MACE-MPA-0 (machine-learned potential) run on Mg3 O8 V2 (Cmce), +1% equibiaxial strain in (100) finished: average volume per atom = 11.7 A^3/atom
rVV10 run on S2 Sn1 Te2 W1 (P-6m2) finished: average volume per atom = 24.8 A^3/atom
r²SCAN+D3(BJ)-ATM run on ordered Ga0.75Al0.25P0.5As0.5 (R3m), +3% equibiaxial strain in (11-20) finished: average volume per atom = 22.3 A^3/atom
LDA run on Ca1 Co1 H6 Li1 (F-43m), +2% equibiaxial strain in (110) finished: average volume per atom = 8.2 A^3/atom
r²SCAN+SOC run on NbVC (P21/m) finished: average volume per atom = 12.6 A^3/atom
SevenNet-l3i5 (machine-learned potential) run on ScLu3Zr2 (P-62m) finished: average volume per atom = 26.0 A^3/atom
r2SCAN run on Zn4SnTe5 (I4/mmm) finished: average volume per atom = 25.3 A^3/atom
PBEsol run on Pt1 V1 (Cmmm) finished: average volume per atom = 13.9 A^3/atom; vs experiment: Pt1 V1 (P4/mmm): volume = 14.08 Å³/atom (diffraction)
SevenNet-l3i5 (machine-learned potential) run on ordered BeGe0.5Si0.5As2 (I-4) finished: average volume per atom = 19.8 A^3/atom
r2SCAN run on Al1 O3 Sc1 (P2_1/m), +3% equibiaxial strain in (100) finished: average volume per atom = 12.2 A^3/atom; vs experiment: unstrained Al1 O3 Sc1 (Pnma): volume = 9.30 Å³/atom (293 K, diffraction)
r2SCAN run on CuAg (P-6m2) finished: average volume per atom = 14.6 A^3/atom
vdW-DF-cx run on TiO2(B) (C2/m) finished: average volume per atom = 11.9 A^3/atom; vs experiment: TiO2 (P42/mnm): volume = 10.41 Å³/atom (diffraction)
PBEsol run on As1 Zr2 (I4/mmm), at p = 16 GPa finished: average volume per atom = 17.3 A^3/atom
PET-OMAD-S+D3(BJ) (machine-learned potential) run on Ag1 H4 Mo1 N1 O4 (I-4) finished: average volume per atom = 12.1 A^3/atom
SevenNet-l3i5 (machine-learned potential) run on In4AlN5 (Imm2) finished: average volume per atom = 14.9 A^3/atom
PET-OMAD-S (machine-learned potential) run on In4 Ir1 Rh3 (Im-3m) finished: average volume per atom = 16.3 A^3/atom
r2SCAN run on ordered Zr0.5Ti0.5PdSi (P-4m2) finished: average volume per atom = 17.7 A^3/atom
OFR2 run on Al2 Ba1 Mg6 (P4/mmm) finished: average volume per atom = 24.5 A^3/atom
MACE-MPA-0 (machine-learned potential) run on Co1 Ni1 Si2 (P2_1) finished: average volume per atom = 10.9 A^3/atom
PBEsol run on Si2 V1 W2 (P4/mbm) finished: average volume per atom = 13.8 A^3/atom
r²SCAN+rVV10 run on Al1 Cu1 Ni2 (Pmmm) finished: average volume per atom = 11.2 A^3/atom
PBEsol run on Br4 Cr1 Li1 (I-4) finished: average volume per atom = 28.9 A^3/atom
PBEsol run on 3R-CuAlO2, -1% equibiaxial strain in (11-20) finished: average volume per atom = 9.8 A^3/atom; vs experiment: unstrained CuAlO2 (R-3m): volume = 10.04 Å³/atom (diffraction)
r²SCAN+SOC run on Ti2MoSn (Ama2) finished: average volume per atom = 17.2 A^3/atom